Calculations on F$_2$Mg$_7$O$_{22}$Si$_8$ (space group Pnnm, No. 58) with DFT-r2SCAN yield a nearest neighbours (Si–O) of 1.59 Å, a nearest neighbours (Mg–O) of 1.99 Å and a nearest neighbours (Mg–F) of 2.03 Å. With DFT-HSE06, we obtain for Cl$_2$Cs$_3$F$_6$W (space group C2/m, No. 12) a calculated band gap of 2.23 eV. Calculations on silver lanthanum molybdate (LaAgMo$_2$O$_8$) (space group P$\bar{3}$m1, No. 164) with DFT-r2SCAN yield a field gradient Vzz (Mo) of 1.63 ×10²¹ V/m², a field gradient's asymmetry (Mo) of 0.00, a quadrupole coupling size (Mo) of 0.869 MHz and a highest NQR line (Mo) of 0.261 MHz. Calculations on C$_5$H$_6$ClN$_3$O (space group P2$_1$/c, No. 14) with r²SCAN+rVV10 yield a formation energy of -0.23 eV per atom. With DFT-r2SCAN, we obtain for MgIrGa$_4$ intermetallic (space group Pmma, No. 51) a states at the Fermi level of 0.17 per eV per atom. Experimentally, NiWO4 (P2/c) has a bulk modulus of 137 GPa (monoclinic wolframite, powder, high-pressure synchrotron XRD). Calculations on wolframite nickel tungstate with r²SCAN+U yield a shear modulus of 74.6 GPa, a Young's modulus of 196 GPa, a Poisson ratio of 0.31, a density of 7.91 g/cm³, a hydrostatic bulk modulus of 173 GPa and a universal anisotropy index of 0.73. With DFT-r2SCAN, we obtain for CmZrO4 (space group R-3m) a sizes of spin moments (with spin-orbit coupling, Cm) of 5.55 μB. With DFT-r2SCAN, we obtain for Ba$_2$MnO$_{22}$Sr$_6$Ti$_7$ (space group Cmm2, No. 35) a Curie Weiss temperature of 61 K. Calculations on Cu2Au8Zn (space group C2/m) with DFT-r2SCAN yield a volume of 16.2 Å³ per atom. Calculations on InCm$_2$SbO$_7$ (space group Imma, No. 74) with DFT-r2SCAN yield an electron density of states mass of 0.31 m_e, an effective density of conduction states at 300 K of 4.4e+18 per cm³, a distance to the next conduction band of its spin of 1.47 eV, a distance to the conduction bottom of the other spin of 0.00 eV, a hole mass of 2.8 m_e and a hole density of states mass of 5.0 m_e. Calculations on Cu$_2$CrTi$_3$S$_8$ (copper chromium titanium sulfide) (space group R$\bar{3}$m, No. 166) with DFT-r2SCAN yield a shear modulus of 42.3 GPa, a Young's modulus of 111 GPa, a Poisson ratio of 0.31, a density of 3.90 g/cm³, a hydrostatic bulk modulus of 97.3 GPa and a universal anisotropy index of 0.13. Calculations on TiCr$_2$Si$_6$ (titanium chromium silicide) (space group C222, No. 21) with DFT-r2SCAN yield a magnetisation of 0.20 T and a spin polarisation at Fermi level of -26 %.